DFT results

Task: estimate the DD-RSH-CAM result for C₉H₇P₃ [P1̄, No. 2] (+2% biaxial strain in the (001) plane).
Answer: calculated band gap 2.78 eV

Q: What does HSE06 hybrid DFT give for LaPt₂Ga₂ [P4/nmm, No. 129]?
A: The calculated band gap is 0.00 eV.

Q: What does DFT (PBEsol) give for IrCoCu₂Al₆ [P3m1, No. 156] (+4.5% shear strain between [0001] and [1-100])?
A: The calculated band gap is 0.00 eV.

Q: What does DFT (PBEsol) give for Mn₂FeRh₂CoAl₂ [P4̄m2, No. 115]?
A: The calculated band gap is 0.00 eV.

Q: What does rVV10 give for C4H5N3O2 [P1] (-1.5% uniaxial strain along [100])?
A: The calculated band gap is 2.04 eV.

Task: estimate the HSE06 hybrid DFT result for Ag2GeS3 [Cc] (+1.5% biaxial strain in the (001) plane).
Answer: calculated band gap 1.40 eV
Experimentally, unstrained Ag2GeS3 (Cmc21) has a band gap of 1.98 eV (optical absorption edge).

Task: estimate the PBEsol+DMFT result for Ni₃Si [Fm3̄m, No. 225].
Answer: calculated band gap 0.00 eV
Experiment gives Ni3Si (Pm-3m) a band gap of 0 eV (metallic, no gap).

Q: What does r2SCAN meta-GGA give for orthorhombic Bi₂Se₃ [Pnma, No. 62] (+0.75% shear strain between [010] and [001])?
A: The calculated band gap is 1.27 eV.
In the lab, unstrained Bi2Se3 (tetradymite, R-3m) shows a band gap of 0.27 eV (298 K).